Calculated properties

1. SOF2 (space group P1): optPBE-vdW lowest zone-centre optic mode frequency (negative when imaginary) 63.31 1/cm
2. Ti2AgAl3 (space group R-3m): LDA net magnetic moment μ 0.00 μB per atom
3. ZnHg<sub>2</sub>MgS<sub>4</sub> (space group P3m1): MS-PBEl (remark: doubtful: it includes the strain energy of another functional's geometry) ΔH<sub>f</sub> -0.56 eV atom⁻¹
4. Ta3S2 (space group I4/mmm), on the lattice of V3S2: HSE12s theoretical band gap 0.00 eV
5. Ga<sub>2</sub>CuTi<sub>2</sub>Zr (space group I4/mmm): BEEF-vdW ΔH<sub>f</sub> -0.33 eV atom⁻¹
6. InAgSn (space group P4/nmm): PBEsol lowest zone-centre optic mode frequency (negative when imaginary) 39.03 1/cm
7. TiZrSe<sub>2</sub>Te<sub>2</sub> (space group P3m1), uniaxial [11-20] strain of +0.5%: r²SCAN+D3(BJ) theoretical band gap 0.00 eV
8. In<sub>4</sub>PAs<sub>2</sub>Sb (space group R3m): GFN1-xTB (tight binding) volume 29.2 Å³ per atom
9. PdFe<sub>7</sub> (space group R-3m): r2SCAN net magnetic moment μ 2.48 μB per atom
10. Si<sub>2</sub>SnGe (space group Cc), uniaxial [001] strain of +1%: MS-PBEl volume 24.3 Å³ per atom
11. W<sub>2</sub>TiCN<sub>2</sub> (space group P3m1): r2SCAN volume 10.2 Å³ per atom
12. InNi<sub>2</sub>AgSb (space group P3m1): MS-PBEl D(E) averaged from about 0.2 eV below to about 0.2 eV above E<sub>F</sub> 0.354 states/eV per atom
13. Al<sub>2</sub>AgRu<sub>3</sub>Ti<sub>2</sub> (space group P4/mmm): PBEsol theoretical band gap 0.00 eV
14. Ba2Fe2Rh2As3P (space group C2): r2SCAN (remark: without LO-TO splitting) ω<sub>max</sub>(Γ) 407 1/cm
15. GaAl2N3 (space group P-3m1), at 6 GPa: HSE06 theoretical lowest direct bandgap 5.782 eV; vs experimental value: GaAl2N3 (alloy, P63mc): band gap = 4.87 eV (film, optical transmittance and reflectance)
16. GaInCu<sub>2</sub>Se<sub>4</sub> (space group I-42m): N12 ΔH<sub>f</sub> -0.42 eV atom⁻¹